Computed values

formula & space group & measured & method & theoretical E$_{g}$ [eV] \\
\hline
K$_{2}$SnF$_{6}$ & P$\bar{3}$m1 & - & DD-r²SCANH with spin-orbit coupling & 11.83 \\
Y$_{3}$BiO$_{4}$I$_{4}$ & P4mm & - & r²SCAN+rVV10 & 2.82 \\
AgZn$_{2}$GaTe$_{4}$ & Pmn2$_{1}$ & - & HSE06 hybrid DFT & 1.73 \\
BaB$_{6}$ & Pm$\bar{3}$m & - & r2SCAN meta-GGA & 0.00 \\
rutile SnO$_{2}$ & - & band gap 3.6 eV (tetragonal) & HSE06 hybrid DFT & 2.93 \\
CaMgZnBi$_{2}$ & P3m1 & - & HSE06 hybrid DFT & 0.18 \\
Fe2TeCl2 & I-4m2 & - & r²SCAN+U+rVV10 & 1.84 \\
As2TeSeS & P1 & - & HSE06 hybrid DFT & 1.70 \\
KCdAs & P4/nmm & - & HSEsol & 0.79 \\
MoOF$_{2}$ & Imma & - & r²SCAN+U & 0.61 \\
LaYS$_{3}$ & Fddd & LaYS3 (P21/m): band gap 2.0 eV (at an unstated temperature) & HSE06 hybrid DFT & 2.69 \\
GeSe·2H$_{2}$O & Cmc2$_{1}$ & - & r²SCAN+D4 & 1.56 \\
Mg4ZnPbBi2 & R3m & - & r2SCAN meta-GGA & 0.00 \\
LiTcO4 & C2/c & - & HSE06 hybrid DFT & 4.51 \\
Pb$_{2}$OF$_{2}$ & P4$_{2}$/nmc & - & DFT (PBE) & 2.89 \\
Ca3Mg3Sb4 & P63mc & - & HSE06 hybrid DFT & 0.98 \\
AuNbSe2 & P63/mmc & - & r2SCAN meta-GGA & 0.00 \\
RaCu$_{2}$SnTe$_{4}$ & I222 & - & HSE06 hybrid DFT & 0.74 \\
Y$_{2}$Co$_{3}$Zn$_{14}$ & R$\bar{3}$m & - & DFT (PBE) & 0.00 \\
PbMnI4 & R-3m & - & r²SCAN+rVV10 & 2.20 \\
Ti$_{2}$Co$_{3}$Si & R$\bar{3}$m & - & r2SCAN meta-GGA & 0.00 \\
chalcopyrite LiInTe$_{2}$ & - & band gap 1.5 eV (tetragonal, direct) & HSE06 hybrid DFT & 2.26 \\
GaSeBr & P3m1 & - & DD-r²SCANH with spin-orbit coupling & 3.11 \\
SrTiNF$_{3}$ & Cmc2$_{1}$ & - & HSE06 hybrid DFT & 2.38 \\